Computed values

| Compound | Space group | Case | Theory | Remark | Result | observed |
|---|---|---|---|---|---|---|
| orthorhombic C1 Si2 Sn1 | Fmm2, orthorhombic | under biaxial strain of +1.5% in the (010) plane | HISS | - | theoretical minimum direct band gap 0.666 eV; E(ε) − E(0) 6.614 meV per atom; mean in-plane normal stress in the tension-positive convention 3.741 GPa | - |
| cubic Cd1 La1 Mg1 Sc1 | F-43m, cubic | ε_[100] = +1%, uniaxial | SevenNet-0 (machine-learned potential) | - | E(ε) − E(0) 0.291 meV per atom; uniaxial stress σ (positive in tension) 0.346 GPa | - |
| full-Heusler NbFe2Al | Fm-3m | -2% biaxial strain in the (110) plane | vdW-DF | - | E(ε) − E(0) 14.67 meV per atom; mean in-plane normal stress in the tension-positive convention -8.956 GPa | - |
| ε-Ti2N | P42/mnm, tetragonal | - | HSE06 | - | volume per atom 12.1 Å^3/atom | volume 12.37 Å³/atom (diffraction) |
| orthorhombic B2 Fe1 Ni3 | Fmm2, orthorhombic | - | r2SCAN | not the ground state | net magnetic moment μ 0.51 Bohr magnetons per atom | - |
| Cd2Zr3O8 | C2/m | -2.4% uniaxial strain along [001] | PBEsol | - | E(ε) − E(0) 4.390 meV per atom; uniaxial stress σ (positive in tension) -3.897 GPa | - |
| trigonal Bi1 In4 | P-3m1, trigonal | ε_[1-100] = -0.8%, uniaxial | MACE-MPA-0 (machine-learned potential) | - | volume per atom 28.8 Å^3/atom | - |
| Ti3AlC | Pm-3m | +1.2% biaxial strain in the (001) plane | PBEsol+DMFT | - | largest local d moment surviving at long times in the paramagnet 0.136 μ_B; maximum equal-time d-shell moment 1.604 μ_B; quasiparticle mass enhancement 1.190 | - |
| tetragonal Cu1 Ni1 Sn1 | I4/mmm, tetragonal | - | LDA | - | volume per atom 13.9 Å^3/atom | - |
| Ba2Ti3MnAs4O2 | Fmmm | - | r2SCAN | - | D(E) averaged from about 0.4 eV below to about 0.4 eV above EF 0.416 states/eV per atom; spin polarization around the Fermi energy -21.67 %; maximum spin magnetic moment on a single atom 3.784 μ_B | - |
| tetragonal Ca2 Si1 Sr1 | P4/mmm, tetragonal | - | HSE06 | without LO-TO splitting | highest Γ-point phonon frequency 211 1/cm | - |
| tetragonal Ba2 Nb1 O4 | I4/mmm, tetragonal | - | HSE06 | - | lowest optical-branch frequency at the BZ center (negative for an imaginary mode) 85.89 1/cm | - |
| Ge5S4Se | R-3m | - | PBEsol | - | formation enthalpy -0.27 eV per atom | - |
| cubic Al1 Ge1 Pt1 | F-43m, cubic | - | HSE06 | - | volume per atom 17.2 Å^3/atom | - |
| orthorhombic Ba1 Ca1 Cu4 In2 | Pmm2, orthorhombic | - | AM05 | doubtful: it includes the strain energy of another functional's geometry | ΔH_mix relative to CaCu2In (Pmma) and BaCu2In (Pmma) 34.58 meV per atom | - |
| rhombohedral Ge1 In1 Te2 | R-3m, rhombohedral | under biaxial strain of -1.5% in the (0001) plane | PBEsol | - | out-of-plane strain normal to (0001) 1.888 % | - |
| V2CGe | R-3m | - | PBEsol | - | ρλ perpendicular to the c-axis 6.643 10⁻¹⁶ Ω m²; product of resistivity and electron mean free path along the c direction 7.322 10⁻¹⁶ Ω m² | - |
| monoclinic Se2 Te1 | C2, monoclinic | under biaxial strain of -1.5% in the (010) plane | GAM | - | theoretical minimum direct band gap 0.831 eV | - |
| PtPd2Ga | Fmmm | - | r2SCAN | - | formation enthalpy -0.49 eV per atom | - |
| orthorhombic Ag4 Ca1 P2 | Cmmm, orthorhombic | under 10 GPa | HSE06 | - | D(E) averaged from about 0.2 eV below to about 0.2 eV above EF 0.175 states/eV per atom | - |
| Mg2SiGeN4 | Pc | - | r2SCAN | - | conduction-band effective mass 0.31 m₀ | - |
| tetragonal Co2 Mg1 Mn1 | P4/mmm, tetragonal | - | r2SCAN+rVV10 | - | D(E) averaged from about 0.2 eV below to about 0.2 eV above EF 0.824 states/eV per atom; average electron speed at the Fermi level 2.421 10⁵ m/s; spin polarization around the Fermi energy -12.21 %; maximum spin magnetic moment on a single atom 2.552 μ_B | - |
| rhombohedral Ac1 Rb1 Se1 Te1 | R3m, rhombohedral | - | PBEsol | without LO-TO splitting | highest Γ-point phonon frequency 131 1/cm | - |
| rhombohedral Al7 As1 N2 P4 | R3m, rhombohedral | - | HSE06 | - | conduction-band effective mass 0.20 m₀ | - |
| AlGaSTe2 | Cc | - | TASK | - | theoretical energy band gap 2.74 eV | - |
| cubic O1 Sc3 Sn1 | Pm-3m, cubic | - | SCAN | - | volume per atom 17.5 Å^3/atom | - |
| trigonal As1 Ga4 N3 | P3m1, trigonal | under biaxial strain of -1.5% in the (10-10) plane | LDA | - | theoretical energy band gap 0.00 eV | - |
| tetragonal Cu2 Ga1 In1 Se4 | I-42m, tetragonal | - | r2SCAN | - | lowest optical-branch frequency at the BZ center (negative for an imaginary mode) 56.84 1/cm | - |
| tetragonal La1 Mg1 Y1 | I4mm, tetragonal | - | PET-OMat-S (machine-learned potential) | - | Voigt–Reuss–Hill shear modulus 18.89 GPa; Young's modulus E in the Hill approximation 47.47 GPa; maximum phonon frequency at Γ (simulation cell) 205.8 1/cm; ΔH_mix relative to MgLa2 (P4/mmm) and MgY2 (P4/mmm) 5.143 meV per atom; Poisson's ratio (Hill) 0.257; longitudinal wave speed cL in a polycrystal 3.591 km/s | - |
| Heusler GdCu2In | - | - | PBEsol | - | lowest optical-branch frequency at the BZ center (negative for an imaginary mode) 103.7 1/cm | - |
| cubic Y1 Zn5 | F-43m, cubic | - | r2SCAN | - | D(E) averaged from about 0.2 eV below to about 0.2 eV above EF 0.369 states/eV per atom | - |
| Ag2ZnSiTe4 | I-42m | - | r2SCAN+D4+SOC | - | formation enthalpy -0.17 eV per atom | - |